First-principles data

1. ordered Zr0.25Ti0.75Si2 in Amm2: DFT-PBEsol density of states N(E) averaged over approximately EF ± 0.4 eV 0.288 states/eV per atom
2. wurtzite aluminum monophosphide(11-20) slab, thickness t = 9.7 Å: HSE06@PBE computed Eg (direct) 2.674 eV; vs experiment: bulk AlP (phase not stated): smallest direct gap = 3.62 eV (77 K)
3. ordered MoS0.5Se1.5 in P3m1, neutral molybdenum vacancy (V_Mo) (next to 3 S and 3 Se), 24-atom host supercell: DFT (LDA) computed HOMO-LUMO energy gap ΔEHL 0.000 eV
4. Heusler MnNi2Sb in Fm-3m, Sn substituting for Sb, 1 in 8: DFT-r2SCAN density of states N(E) averaged over approximately EF ± 0.4 eV 0.489 states/eV per atom, spin polarization P close to the Fermi level -16.02 %, total magnetic moment per cell 34.87 μB, highest spin moment of any atom 3.819 μB
5. SrAg4Sb2 in R-3m: DFT-r2SCAN lattice parameter a 4.748 Å, lattice constant c 25.36 Å; vs experiment: a = 4.74, c = 25.029 Å (trigonal CaCu4P2-type, hexagonal setting, X-ray diffraction)
6. VMoCo4 in C2/m: PBE+D2 density of states N(E) averaged over approximately EF ± 0.4 eV 1.295 states/eV per atom, spin polarization P close to the Fermi level -37.80 %, highest spin moment of any atom 1.066 μB
7. Hf3ScGa2Al2 in C2/m: DFT-PBE volumetric mass density 8.549 g cm⁻³, avg. NN distance rNN 2.962 Å, lattice parameter a 10.18 Å, lattice parameter b 6.060 Å, lattice constant c 6.059 Å, conventional-cell β 126.5 °
8. epsilon-indium(II) selenide, sheet, 2L: DFT (LDA) EA 4.99 eV; vs experiment: InSe (layered, R3m): electron affinity = 4.45 eV (few layers)
9. AuAl in P21/m: MACE-MPA-0 (machine-learned potential) (remark: doubtful) atomic volume 17.5 Å3/atom
10. ordered Hf0.5Ti0.5Ge0.5Si1.5 in C2, antimony-for-germanium substitution (Sb_Ge), 25% Sb-doped: DFT-r2SCAN lattice parameter a 4.992 Å, lattice parameter b 8.579 Å, lattice constant c 5.071 Å, average distance from the dopant site to its 10 nearest neighbors 2.837 Å, volume change per atom 1.968 %
11. rutile GeO2 in P42/mnm: DFT-PBE lattice parameter a 4.486 Å, lattice constant c 2.908 Å; vs experiment: a = 4.388, c = 2.859 Å (tetragonal, X-ray diffraction)
12. LiCuHgI4 in P222: PET-OMat-S (machine-learned potential) speed of sound (shear waves, polycrystal) 1.136 km s⁻¹, Debye temperature (elastic) 114.0 K
13. half-Heusler ScPtSb in F-43m, zirconium-for-scandium substitution (Zr_Sc), 1-in-16 replacement: DFT-PBEsol ΔE_sub 1.21 eV
14. LiPd2Sn in Fm-3m, iron-for-palladium substitution (Fe_Pd), 1-in-16 replacement: DFT-PBE lattice parameter a 6.338 Å, average distance from the dopant site to its 8 nearest neighbors 2.709 Å, volume change per atom -0.625 %
15. Mn4Cu(10-11) slab in R-3m, thickness t = 8.5 Å: DFT-PBE (remark: doubtful: it includes the strain energy of another functional's geometry) surface energy γ 3.15 J m-2
16. CaNi2O4 in I41/a: DFT-PBE electron effective mass m* 1.44 m_e
17. ordered Ga0.2Al0.8As(100) slab in Imm2, thickness t = 8.0 Å: rSCAN computed Eg (direct) 1.431 eV
18. beta-beryllium monoxide, boron-for-beryllium substitution (B_Be), 1-in-16 replacement: DFT-PBEsol ΔE_sub 5.90 eV
19. gallium orthoniobate in Pmc21, neutral gallium vacancy (V_Ga), 24-atom host supercell: PBE0@PBE computed widest band gap in the vicinity of the Fermi level 3.868 eV, computed HOMO-LUMO energy gap ΔEHL 3.868 eV, total magnetic moment per cell 1 μB, highest spin moment of any atom 0.379 μB
20. Hf2NbZr2N5 in C2/m: SevenNet-0 (machine-learned potential) GH 95.25 GPa, E_VRH 257.5 GPa, highest phonon frequency at q = 0 for the cell used in the calculation 523.9 cm^-1, ν_VRH 0.352, isotropic aggregate VP 6.506 km s⁻¹, speed of sound (shear waves, polycrystal) 3.110 km s⁻¹
21. rutile vanadium(IV) oxide: vdW-DF2 density of states N(E) averaged over approximately EF ± 0.2 eV 0.505 states/eV per atom, spin polarization P close to the Fermi level 99.38 %, highest spin moment of any atom 1.036 μB
22. Hf3S2Se2Te2, sheet: DFT-r2SCAN (remark: doubtful) workfunction 4.87 eV
23. hcp zirconium(10-10) slab, thickness t = 5.5 Å: DFT-PBEsol avg. NN distance rNN 2.913 Å, slab thickness d between the centres of the outermost atoms 2.440 Å, closest atom–atom distance 2.913 Å
24. ordered HfSe1.5S0.5, sheet: PET-OMAD-S (machine-learned potential) (remark: doubtful: the cell and its end members may not have kept one structure) E_mix (reference: HfSe2 and HfS2 sheets of the same type) 0.126 meV per atom
25. In3PSb2 in P3m1: DFT-PBEsol atomic volume 31.4 Å3/atom
26. PbSi3CGe3 in Cm, (010) surface, 3.8 Å film: DFT (LDA) (remark: doubtful: it includes the strain energy of another functional's geometry) surface energy γ 0.95 J m-2
27. InGaAlP3(010) slab in Cm, thickness t = 7.9 Å: DFT-PBEsol computed Eg (direct) 1.466 eV
28. ScCoTe(110) slab in F-43m, thickness t = 8.6 Å: PET-OMat-S (machine-learned potential) surface energy γ 1.08 J m-2
29. TiW(001) slab in P21/m, thickness t = 15.4 Å: DFT-PBEsol workfunction 3.46 eV
30. AlBN2 in P3m1, (11-20) surface, 5.7 Å film: DFT (LDA) (remark: doubtful: it includes the strain energy of another functional's geometry) surface energy γ 1.00 J m-2
31. ordered Ga0.2Al0.8P(100) slab in I-4, thickness t = 8.7 Å: DFT-PBEsol EA 4.83 eV
32. Cu2SeBr(11-20) slab in R3m, thickness t = 5.8 Å: DFT-PBEsol avg. NN distance rNN 2.332 Å, slab thickness d between the centres of the outermost atoms 4.491 Å, closest atom–atom distance 2.289 Å